First-principles data

| Compound | Space group | System | Theory | Result | observed |
|---|---|---|---|---|---|
| WScSiGe | Pmc21 | - | DFT (PBEsol) | cell volume per atom 15.9 Å³/atom | - |
| CdSc2O4 | Fd-3m | - | r2SCAN meta-GGA | ΔE_f -3.14 eV atom⁻¹ | - |
| ZrAl2PbO6 | R32 | - | SevenNet-l3i5+D3(BJ) (machine-learned potential) | cell volume per atom 10.5 Å³/atom | - |
| baddeleyite-type NbNO | P21/c | +1.5% biaxial strain in the (001) plane | DFT (PBE) | calculated energy band gap 1.61 eV | NbNO (P21/c): optical gap 2.1 eV (at an unstated temperature, on a film) |
| MgAs2O6 | Cmmm | - | PBE0@PBE | calculated smallest valence-to-conduction band gap at the same k-point 2.681 eV | - |
| TaVNb2O10 | Cm | - | PBE0 | calculated energy band gap 3.07 eV | - |
| cubic BaSnO3 | Pm-3m | - | DFT (PBEsol) | lowest optical phonon frequency at Γ (imaginary shown as negative) 125.0 cm-1 | - |
| SnGe2Te3 | P-3m1 | under biaxial strain of +1% in the (0001) plane | PET-OMat-S (machine-learned potential) | strain-induced change in total energy 1.027 meV atom⁻¹; average in-plane stress (σ_xx + σ_yy)/2 (tensile > 0) 0.565 GPa | - |
| CdCs3Cl5 | I4/mcm | lattice parameters set to Cs3ZnCl5 values | DFT (PBE) | electron effective mass m* 0.53 m_0 | - |
| CrPC | R-3m | at a pressure of 1 GPa | vdW-DF-C09 | electronic density of states near the Fermi level (within about 0.2 eV) 0.689 states/eV per atom | - |
| TiV2NbSi8 | Pmm2 | -1% biaxial strain in the (001) plane | DFT (PBE) | electronic density of states near the Fermi level (within about 0.4 eV) 0.518 states/eV per atom; strain-induced change in total energy 2.743 meV atom⁻¹; average in-plane stress (σ_xx + σ_yy)/2 (tensile > 0) -3.328 GPa | - |
| beta-indium monoselenide | P63/mmc | under biaxial strain of -1.5% in the (0001) plane | r²SCAN+D3(BJ)-ATM | cell volume per atom 29.3 Å³/atom | - |